Computed values

MnB (space group Cmcm), +3% biaxial strain in the (001) plane, other dimensions held by PBEsol+DMFT → largest local d moment surviving at long times in the paramagnet 1.345 μB, instantaneous d-shell moment (maximum over sites) 2.291 μB, effective mass enhancement 3.280
C10H8Cl2F2N2Pt (space group P-1), at 1.5 GPa by LDA → conduction-band effective mass 1.86 m_e
Zr-Ta-Fe compound ZrTa2Fe3 (space group P4/mmm), (001) biaxial strain, ε = -1.2% by MN15-L (remark: doubtful) → magnetic moment per atom 0.22 μB per atom
C12O12Ru4S4 (space group I-43m), at 3 GPa by r2SCAN+rVV10 → conduction-band effective mass 2.49 m_e
Ag2B2S3Se (space group C2), C2 order with 54% unlike pairs by HSE06 → V/N 16.7 Å³ per atom
strontium copper cadmium fluoride (SrCuCd2F8) (space group Cmmm) by PBEsol → magnetic moment per atom 0.08 μB per atom
La3O4At (space group P4/mmm) by PBEsol → conduction-band effective mass 0.29 m_e
radium platinum chloride (RaPtCl6) (space group R-3m), (0001) biaxial strain, ε = +1.5% by PBEsol → computed band gap 1.51 eV
RbKPb2P2 (space group P3m1), on the lattice of RbKPb2As2 by r2SCAN+SOC → computed minimum vertical band gap 0.600 eV
CS2 (space group Pa-3), +0.8% biaxial strain in the (001) plane by SevenNet-l3i5+D3(BJ) (machine-learned potential) → V/N 25.9 Å³ per atom
Al-Ga compound AlGa2 (space group I4/mmm), same cell size and shape as InGa2 by PET-OMat-S (machine-learned potential) → c11 30.86 GPa, c12 27.13 GPa, c13 13.73 GPa, c33 27.05 GPa, c44 -63.28 GPa
strontium aluminum niobium oxide (Sr2AlNbO6) (space group Fm-3m), +2.25% equibiaxial strain in (111), other strain components zero by r2SCAN → computed minimum vertical band gap 3.321 eV
SbNbO4 (space group C2/c) by r2SCAN → strong-absorption edge at α = 10 × 10⁴ cm⁻¹ 2.666 eV, optical reflectance for 589 nm light 22.62 %, n at 589 nm 2.814, k (589 nm) 0.000, n at 193 nm 2.081, k (193 nm) 1.513 [experimental value: SbNbO4 (stibiocolumbite, Pna21): refractive index 2.4588 (single crystal, at 589 nm, greatest principal value)]
C2H7N3S2 (space group P-1) by HSE06+D3(BJ) (remark: doubtful) → harmonic average of the effective mass of holes over crystal directions 4.112 m_e
GaSH (space group P1) by RPA@r2SCAN (remark: doubtful: it includes the strain energy of another functional's geometry) → E_f -0.58 eV atom⁻¹
UNBr (space group P4/nmm) by rVV10 → B0 45 GPa
V-Al compound VAl4 (space group I4/m) by r2SCAN (remark: without LO-TO splitting) → ω_max(Γ) 371 cm-1
yttrium carbide (YC12) (space group Fm-3m) by HSE06 (remark: doubtful: it includes the strain energy of another functional's geometry) → E_f 2.14 eV atom⁻¹
zirconium lead cadmium carbide (Zr4PbCdC2) (space group P-6m2) by PBEsol → V/N 18.0 Å³ per atom
mercury gallium bromide (HgGaBr4) (space group P-1) by r2SCAN+D3(BJ) → conduction-band effective mass 1.25 m_e
aluminum selenide (Al2Se3) (space group Pna21) by DD-r2SCANH → strong-absorption edge at α = 10 × 10⁴ cm⁻¹ 3.268 eV, optical reflectance for 589 nm light 23.00 %, n at 589 nm 2.843, k (589 nm) 0.001, n at 193 nm 2.727, k (193 nm) 2.105
Zr2Pt3SSe9 (space group Cm) by PET-OMat-S (machine-learned potential) (remark: doubtful: it includes the strain energy of another functional's geometry) → E_f -0.73 eV atom⁻¹
Fe-Cu-Co-Pt compound FeCu2Co2Pt4 (space group Cm) by r2SCAN → unit-cell edge length a 8.330 Å, cell parameter along the b axis 3.795 Å, cell parameter along the c axis 7.977 Å, calculated density 14.89 g/cm^3, average nearest-neighbor distance ⟨dNN⟩ 2.595 Å, β (conventional cell) 107.0 °
zinc gallium fluoride (ZnGaF5) (space group Immm), +1.5% uniaxial strain parallel to [100] by PBEsol → computed minimum vertical band gap 3.957 eV
Sn3Br2I4 (space group P-3m1) by r2SCAN+rVV10 → E_f -0.85 eV atom⁻¹
ordered Mg0.2Cd0.8S0.6Se0.4 (space group R3m) by r2SCAN → computed band gap 1.43 eV
ordered Hf0.5Ti0.5Te2 (space group P2/m) by r2SCAN+rVV10 → unit-cell edge length a 6.662 Å, cell parameter along the b axis 3.886 Å, cell parameter along the c axis 6.742 Å, calculated density 7.009 g/cm^3, average nearest-neighbor distance ⟨dNN⟩ 2.807 Å, β (conventional cell) 90.05 ° [experimental value: c = 6.578 Å (X-ray diffraction, on the paper's own axes)]
TiSn2SSe5 (space group P3m1), same cell size and shape as HfSn2SSe5 by evGW0@r2SCAN → computed band gap 1.15 eV
Nb5MoSn2 (space group P-4m2) by HSE06 (remark: doubtful: it includes the strain energy of another functional's geometry) → E_f -0.26 eV atom⁻¹
C6H6Cl6FeO9Ru2 (space group P-1), at 0.5 GPa by r2SCAN+rVV10 → maximum distance from H to its first-shell neighbors 0.993 Å, ΔV/V0 -3.024 %
ordered Sr0.5Ca0.5Mg2Al2N4 (space group P1), (001) biaxial strain, ε = +0.75% by SevenNet-l3i5+D3(BJ) (machine-learned potential) → V/N 12.2 Å³ per atom
Pt3Ir2Al (space group Cmmm) by SG4 → V/N 14.4 Å³ per atom